Compound	Symmetry	System	expt.	Functional	Remark	Calculated E_gap [eV]
Ga2AlBAs4	R3m	(11-20) surface, 9.6 Å film	-	HSE06 hybrid DFT	-	1.21
Ni7Zn3	C2/m	(100) surface, 12.4 Å film	-	optB88-vdW	-	0.00
hexagonal MnSn	P6/mmm, no. 191	(10-10) surface, 7.7 Å film	-	HISS	-	0.00
cubic LiTaCoAl	F-43m, no. 216	(1 1 0) surface, 16.6 Å film	-	TASK	-	0.00
orthorhombic ScHfGe4	Amm2, no. 38	(1 1 0) surface, 8.0 Å film	-	vdW-DF3-opt2	-	0.00
tetragonal Ag5Cu3	I4mm, no. 107	(1 0 0) surface, 9.9 Å film	-	DFT (PBEsol)	-	0.00
tetragonal YCo2Ge2	P4/nmm, no. 129	(1 0 0) surface, 8.0 Å film	-	r2SCAN+rVV10	-	0.00
orthorhombic CsSnF3	Pnma, no. 62	-	-	HISS+SOC	doubtful: this method may have relaxed the cell to another structure than the given one	5.00
tetragonal Hf4ZrC5	I4/m, no. 87	(1 1 0) surface, 20.7 Å film	-	HSEsol	-	0.00
Ti2MoAl3	-	(100) film, about 8 Å thick (on the ordered crystal's own axes), with Ge for the outermost Al	-	HSE06 hybrid DFT	-	0.00
monoclinic NaVF4	P21/c, no. 14	-	-	HISS	-	4.72
trigonal HfZr2S6	P-31m, no. 162	two-dimensional (2D) nanosheet, 1 layer	-	HSEsol	-	1.95
orthorhombic Ba2Mg4AgAuSi2	Amm2, no. 38	-	-	HSE06 hybrid DFT	-	0.00
monoclinic KCN	Cc, no. 9	(0 1 0) surface, 6.5 Å film	-	DFT-LDA	-	4.92
cubic AuCuSi	F-43m, no. 216	(1 1 0) surface, 8.1 Å film	-	r2SCAN meta-GGA	-	0.00
AgCu9	Cmmm	(100) surface, 7.3 Å film	-	HSE06 hybrid DFT	-	0.00
tetragonal LiAlSe2	I-42d, no. 122	(1 1 0) surface, 10.3 Å film	bulk LiAlSe2 (Pna21): band gap = 3.6 eV (powder, optical band gap)	HSEsol	-	3.57
tetragonal RbMgSb	P4/nmm, no. 129	(1 0 0) surface, 12.1 Å film	-	HSE06 hybrid DFT	-	1.36
cubic Au4Al	P213, no. 198	(0 0 1) surface, 13.8 Å film	bulk Au4Al (P213): band gap = 0 eV (a metal, no gap)	HSE06 hybrid DFT	-	0.00
ZrTi3Fe2As3	Amm2	-	-	HSE06 hybrid DFT	-	0.00
monoclinic HfNb2Mo8	C2/m, no. 12	(1 0 0) surface, 7.8 Å film	-	HSE06 hybrid DFT	-	0.00
tetragonal TiIrCoAl	P4mm, no. 99	-	-	HSE06 hybrid DFT	-	0.00
Ni2HfGe2	I4/mmm	(100) surface, 7.6 Å film	-	HISS	-	0.00
Ta5Ni	Cmmm	-	-	r2SCAN meta-GGA	-	0.00
rhombohedral SrSnO3	R-3c, no. 167	(11-20) surface, 5.8 Å film	bulk SrSnO3 (orthorhombic perovskite, Pnma): band gap = 4.27 eV (indirect)	HISS	-	4.22
hexagonal TiMnSb	P63/mmc, no. 194	(11-20) surface, 4.5 Å film	-	DFT (PBEsol)	doubtful	0.00
orthorhombic Hf2ZrIn3	Cmmm, no. 65	-	-	DFT (PBEsol)	-	0.00
triclinic Zr4I4BrCl3	P1, no. 1	-	-	HSE06+D3(BJ)	-	0.75
monoclinic Sn2Sb3O10	C2/m, no. 12	-	-	DFT (PBEsol)	-	0.00
tetragonal Sc2Cu2Sn	P4/mbm, no. 127	(1 0 1) surface, 4.7 Å film	-	HSE12s	-	0.00
monoclinic Ni5S7O	Cm, no. 8	-	-	r2SCAN meta-GGA	-	0.00
trigonal Y2RhZn6	P-3m1, no. 164	-	-	r2SCAN+SOC	-	0.00